| Formula | Symmetry | Case | Functional | Result | lab value |
|---|---|---|---|---|---|
| LaVO<sub>4</sub> | #14 | - | r²SCAN | incompressibility 105 GPa | bulk modulus = 106 GPa (equation of state) |
| CsH2PO3 | P21/c | - | r²SCAN | incompressibility 16 GPa | - |
| Ga4As3P | P-43m | - | HSE06 | calculated VBM–CBM gap 1.67 eV | Ga4As3P (alloy, F-43m): band gap = 1.72 eV (film, photoluminescence) |
| NaAu<sub>4</sub>In<sub>2</sub> | #139 | - | r²SCAN | volume 20.4 Å^3/atom | - |
| In<sub>3</sub>Se<sub>2</sub>S<sub>2</sub> | #12 | - | r²SCAN | spread of the SC gap Δ(k) over the FS (r2SCAN, incl. any SOC correction) 52 %; clean-limit λ<sub>L</sub> (r2SCAN, SOC-corrected where applicable) 75 nm; ξ<sub>0</sub> (clean limit, r2SCAN + any SOC correction) 221 nm; λ<sub>ep</sub>⟨(ħω)²⟩ 149.5 meV²; ω<sub>log</sub> (r2SCAN, with any SOC correction) 11.9 meV | - |
| ordered Cd<sub>0.75</sub>Zn<sub>0.25</sub>S | #215 | - | a fit to the RPA's screening (on r2SCAN's bands) | inverse screening length μ 1.24 Å⁻¹ | - |
| Ni<sub>2</sub>Mn<sub>3</sub>O<sub>8</sub> | #12 | - | r2SCANh | calculated VBM–CBM gap 2.67 eV | - |
| La<sub>2</sub>Rh<sub>4</sub>In<sub>3</sub> | #64 | - | r²SCAN | unscreened plasma frequency ω<sub>p</sub> from the r²SCAN functional 2.19 eV; electrical resistivity of a square nanowire 8 nm wide at room temperature (r2SCAN) 100.6 μΩ·cm; ρ<sub>ph</sub>(77 K) from Ziman's formula with r2SCAN 16.72 μΩ·cm; Drude mean free time of electrons at room temperature from the r2SCAN functional 12.5 fs; phonon-limited temperature coefficient of resistivity α (r2SCAN, 300 K) 0.345 % per K; ratio of the largest to the smallest principal resistivity 1.25 | - |
| SrCoAl<sub>4</sub> | #51 | - | r²SCAN | electron–phonon coupling constant times mean square phonon energy in r2SCAN 211 meV²; r2SCAN logarithmically averaged phonon energy ħω_log 22.7 meV; clean-limit depairing current density 0.00 MA/cm² | - |
| SiS | Cmc21 | - | r2SCAN+D4 | volume 22.3 Å^3/atom | - |
| ScNbC<sub>2</sub> | #166 | - | phonons alone in r2SCAN, at 300 K | electron mean free path λ at room temperature (r2SCAN, with any SOC correction) 11.8 nm; phonon contribution to the electrical resistivity at room temperature at the r2SCAN level, with any spin-orbit coupling (SOC) correction included 25.41 μΩ·cm | - |
| BaFeN2 | Cmce | - | r²SCAN | incompressibility 88 GPa | - |
| AsN<sub>9</sub> | #14 | - | HSE06+D3 | highest zone-centre vibrational wavenumber from HSE06, excluding the LO shift 2312 cm^-1; absolute Raman efficiency of the dominant line in the 150 to 450 cm⁻¹ window at the HSE06 level 58.1 10⁻⁹ per cm and steradian; integrated intensity of the strongest Raman peak between 150 and 450 cm⁻¹ relative to the whole spectrum (HSE06) 2 %; total Raman dS/dΩ (HSE06, non-LO modes, 150–450 cm⁻¹) 413.8 10⁻⁹ per cm and steradian | - |
| AuTl2Bi | Cmcm | - | vdW-DF-cx | formation energy per atom 0.00 eV/atom | - |
| PdSO<sub>4</sub> | #15 | - | r2SCAN+rVV10 | volume 12.8 Å^3/atom | - |
| ilmenite-type CuVO<sub>3</sub> | #148 | wavelength: 248, thickness: 2000, diameter: 50, bias: 3, gap: HSE06, bands: hse06 | HSE06, without spin-orbit coupling | calculated photodiode E<sub>g</sub> 1.43 eV | - |